Within r²SCAN, CoNi2Mn (No. 10) is found to have a net magnetic moment μ of 1.60 μB/atom.

Ga3Al2Sb3As2 (No. 160) was studied in AM05, where its atomic volume equals 26.9 A^3/atom.

Tl3ClBr2 (P-6m2) was studied in MACE-MPA-0 (machine-learned potential), where its VRH shear modulus G equals 5.26 GPa, its VRH Young's modulus equals 14.48 GPa, its single-crystal elastic constant C11 equals 23.11 GPa, its single-crystal elastic constant C12 equals 18.11 GPa, its single-crystal elastic constant C13 equals 15.79 GPa and its single-crystal elastic constant C33 equals 33.59 GPa.

Within PET-MAD-S 1.6 (machine-learned potential), InGaAsSb (Pmm2) (+1.5% biaxial strain in the (001) plane) is found to have an E_strained − E_unstrained of 3.011 meV atom⁻¹ and a mean in-plane stress σ_∥ (positive = tensile) of 1.099 GPa.

3C-silicon carbide was studied in GGA-PBE (remark: doubtful: it includes the strain energy of another functional's geometry), where its ΔE relative to P63mc (form 1) equals 0.68 meV atom⁻¹.

PtCuAsS2 (Cmc21) (-1.2% uniaxial strain along [010]) was studied in GGA-PBEsol (remark: doubtful), where its DOS near E_F (about ±0.2 eV) equals 0.097 states/eV per atom.

CuGaAsBr (No. 24) was studied in PET-MAD-S 1.6 (machine-learned potential), where its lowest Γ-point phonon frequency excluding acoustic modes (imaginary reported as negative) equals 49.09 1/cm.

Li2TaO2 (C2/m) was studied in GGA-PBE (remark: doubtful: it includes the strain energy of another functional's geometry), where its formation energy from the elements equals -1.72 eV per atom.

Within rSCAN, PtSeS (No. 156) is found to have a calculated E_g (direct) of 0.728 eV.

A two-dimensional (2D) nanosheet of Sc2Ge2S5 was studied in HSEsol, where its E_vac − E_CBM equals 4.94 eV.

NaNCO (No. 160) was studied in GGA-PBEsol, where its effective mass of electrons equals 0.65 m0.

Experiment gives unstrained CuO (monoclinic tenorite, C2/c) a highest zone-centre phonon of 633.5 cm⁻¹ (powder, in situ Raman). Within PET-OMAD-S (machine-learned potential), cupric oxide (No. 131) (under biaxial strain of -0.75% in the (001) plane) (remark: without LO-TO splitting) is found to have a highest phonon wavenumber at q = 0 (without LO–TO splitting) of 524 1/cm.